Calculated properties

IrRhPt10 (space group I4/mmm) (at 3 GPa) was studied in DFT (PBEsol) (remark: without LO-TO splitting), where its maximum zone-center phonon frequency (no LO-TO splitting) equals 215 1/cm.
Within r2SCAN meta-GGA, AuCoSe2 (space group P6_3/mmc, hexagonal) (in the AuCoS2 lattice) (remark: without LO-TO splitting) is found to have a maximum zone-center phonon frequency (no LO-TO splitting) of 398 1/cm.
Within HSE06 hybrid DFT, Sc2IrCu (space group Fm-3m, cubic) ((110)-plane biaxial strain: +0.8%) (remark: without LO-TO splitting) is found to have a maximum zone-center phonon frequency (no LO-TO splitting) of 273 1/cm.
Within DFT (PBEsol), wurtzite CdSe (space group P63mc) (+1.5% uniaxial strain along [11-20]) (remark: without LO-TO splitting) is found to have a maximum zone-center phonon frequency (no LO-TO splitting) of 183 1/cm.
orthorhombic Cu2GeSe3 ((001)-plane biaxial strain: -1%) was studied in DFT (PBEsol) (remark: without LO-TO splitting), where its maximum zone-center phonon frequency (no LO-TO splitting) equals 267 1/cm.
Within DFT (PBEsol), Ta5Ru (space group Cmmm, orthorhombic) (remark: without LO-TO splitting) is found to have a maximum zone-center phonon frequency (no LO-TO splitting) of 201 1/cm.
Within SevenNet-l3i5 (machine-learned potential), MgPtIn (space group I4mm, tetragonal) (remark: without LO-TO splitting) is found to have a maximum zone-center phonon frequency (no LO-TO splitting) of 262 1/cm.
Cd2Ge2AsP3 (space group C2, monoclinic) was studied in r2SCAN meta-GGA (remark: without LO-TO splitting), where its maximum zone-center phonon frequency (no LO-TO splitting) equals 374 1/cm.
Within PET-OMat-S (machine-learned potential), CaPtTe (space group I4_1md, tetragonal) (remark: without LO-TO splitting) is found to have a maximum zone-center phonon frequency (no LO-TO splitting) of 188 1/cm.
CsLi2BiBr6 (space group R-3) was studied in r2SCAN+D4 (remark: without LO-TO splitting), where its maximum zone-center phonon frequency (no LO-TO splitting) equals 251 1/cm.
Nb2NiAl8 (space group P4/mmm, tetragonal) was studied in MACE-MPA-0 (machine-learned potential) (remark: without LO-TO splitting), where its maximum zone-center phonon frequency (no LO-TO splitting) equals 387 1/cm.
CuGeSbTe (space group R3m, rhombohedral) was studied in PET-OMAD-S (machine-learned potential) (remark: without LO-TO splitting), where its maximum zone-center phonon frequency (no LO-TO splitting) equals 231 1/cm.
Rb2AuBr (space group Fm-3m, cubic) (in the Cs2AuBr lattice) was studied in vdW-DF-cx (remark: without LO-TO splitting), where its maximum zone-center phonon frequency (no LO-TO splitting) equals 70 1/cm.
ZrAgGa2 (space group P4/mmm, tetragonal) ((001)-plane biaxial strain: +1.5%) was studied in r2SCAN meta-GGA (remark: without LO-TO splitting), where its maximum zone-center phonon frequency (no LO-TO splitting) equals 216 1/cm.
Within DFT (PBEsol), RuGe2 (space group Pnnm, orthorhombic) (in the PtGe2 lattice) (remark: without LO-TO splitting) is found to have a maximum zone-center phonon frequency (no LO-TO splitting) of 352 1/cm.
B2 PtAl (space group Pm-3m, cubic) was studied in EAM (force field) (remark: without LO-TO splitting), where its maximum zone-center phonon frequency (no LO-TO splitting) equals 199 1/cm.
Within HSE06 hybrid DFT, MgInGa4Se8 (space group F-43m, cubic) (remark: without LO-TO splitting) is found to have a maximum zone-center phonon frequency (no LO-TO splitting) of 275 1/cm.
Within r2SCAN+D3(BJ), TaWMo2S8 (space group P3m1) (+1% biaxial strain in the (0001) plane) (remark: without LO-TO splitting) is found to have a maximum zone-center phonon frequency (no LO-TO splitting) of 459 1/cm.
CaHgAsCl (space group R-3m, rhombohedral) was studied in r2SCAN+D3(BJ) (remark: without LO-TO splitting), where its maximum zone-center phonon frequency (no LO-TO splitting) equals 241 1/cm.
ScBiSb2Se2Te4 (space group Pm, monoclinic) ((010) biaxial strain, ε∥ = +1.5%, ε⊥ = 0) was studied in r2SCAN+D3(BJ) (remark: without LO-TO splitting), where its maximum zone-center phonon frequency (no LO-TO splitting) equals 230 1/cm.
Ga4Se3S (space group P6_3mc, hexagonal) ((0001) biaxial strain, ε∥ = +2.4%, ε⊥ = 0) was studied in HSE06+D3(BJ) (remark: without LO-TO splitting), where its maximum zone-center phonon frequency (no LO-TO splitting) equals 328 1/cm. Experiment gives unstrained Ga4Se3S (alloy, P-6m2) a highest zone-centre phonon of 324.9 cm⁻¹ (300 K, Raman scattering).
Sn3S4Se2 (space group C2/m) (-4.5% uniaxial strain along [010], other dimensions held) was studied in PET-MAD-S 1.6+D3(BJ) (machine-learned potential) (remark: without LO-TO splitting), where its maximum zone-center phonon frequency (no LO-TO splitting) equals 347 1/cm.
Within PET-OMat-S (machine-learned potential), Mg3Sc4Hf (space group P4/mmm, tetragonal) (remark: without LO-TO splitting) is found to have a maximum zone-center phonon frequency (no LO-TO splitting) of 250 1/cm.
Within r2SCAN meta-GGA, Lu4Se5S (space group Pm, monoclinic) (remark: without LO-TO splitting) is found to have a maximum zone-center phonon frequency (no LO-TO splitting) of 288 1/cm.